Computed values

According to PBEsol+DMFT, Mo2Si (space group P-31m) has a calculated band gap of 0.00 eV.
At the B1WC level, As4SeO7 (space group P-1) shows a calculated band gap of 3.52 eV.
At the DFT (r2SCAN) level, SrIn6Zn4 (space group P-6m2) shows a calculated band gap of 0.00 eV.
According to hybrid DFT (HSE06), Ti5In4Ga (space group P4/mmm) (+3% uniaxial strain along [110]) has a calculated band gap of 0.00 eV.
At the hybrid DFT (HSE06) level, AgLa2O3H (space group Immm) shows a calculated band gap of 0.00 eV.
At the GW (G0W0@r²SCAN) level, C2N2Te3 (space group Pnma) shows a calculated band gap of 3.02 eV.
At the evGW0@r²SCAN level, Hf2ZrSnS8 (space group P2/m) shows a calculated band gap of 1.45 eV.
At the sX-LDA level, C20H16Br4InS8Se8 (space group P-1) (at 2 GPa) shows a calculated band gap of 0.00 eV.
According to DD-PBE0, CO2 (space group R-3m) (at 1.5 GPa) has a calculated band gap of 11.75 eV.
According to DFT-PBEsol, CrPt (space group P4/mmm) has a calculated band gap of 0.00 eV.
According to SOGGA, LiGaS2 (space group Pmn21) has a calculated band gap of 1.64 eV. Experimentally, LiGaS2 (Pna21) has an optical gap of 4.02 eV (at 80 K, from a Tauc plot of absorption, on a single crystal).
At the hybrid DFT (HSE06) level, ZnRhSi2 (space group P4/nmm) (+4.5% uniaxial strain along [010], other dimensions held) shows a calculated band gap of 0.00 eV.